Simulation summary

Within rigid-ion Morse (force field), cubic SnBa6O8 in Fm-3m, no. 225 is found to have a G_VRH of 32.58 GPa, a Hill Young's modulus E_H of 82.29 GPa, an elastic stiffness c11 of 117.9 GPa, an elastic stiffness c12 of 27.81 GPa, an elastic stiffness c44 of 26.17 GPa and a ν_H of 0.263.
cubic AISe in Fd-3m, no. 227 was studied in PET-MAD-S 1.6 (machine-learned potential), where its G_VRH equals 23.44 GPa, its Hill Young's modulus E_H equals 62.77 GPa, its highest Γ-point phonon frequency of the simulation cell equals 179.3 cm-1, its energy relative to the R-3m ordering equals 1.925 meV per atom, its ν_H equals 0.339 and its polycrystalline longitudinal elastic wave velocity v_l equals 3.691 km/s. Experiment gives AgInSe2 (tetragonal chalcopyrite, I-42d) a longitudinal speed of sound of 3.296 km/s (ceramic, ultrasonic resonance interference).
Within PBEsol, CoBi2O6 in P-31m (remark: doubtful) is found to have a G_VRH of 58.26 GPa, a Hill Young's modulus E_H of 152.0 GPa, an elastic stiffness c11 of 227.2 GPa, an elastic stiffness c12 of 125.0 GPa, an elastic stiffness c13 of 90.53 GPa and an elastic stiffness c33 of 147.3 GPa.
rhombohedral LaClAt2 in R3m, no. 160 was studied in rev-vdW-DF2, where its G_VRH equals 8.05 GPa, its Hill Young's modulus E_H equals 21.35 GPa, its elastic stiffness c11 equals 50.24 GPa, its elastic stiffness c12 equals 33.81 GPa and its elastic stiffness c13 equals 8.46 GPa.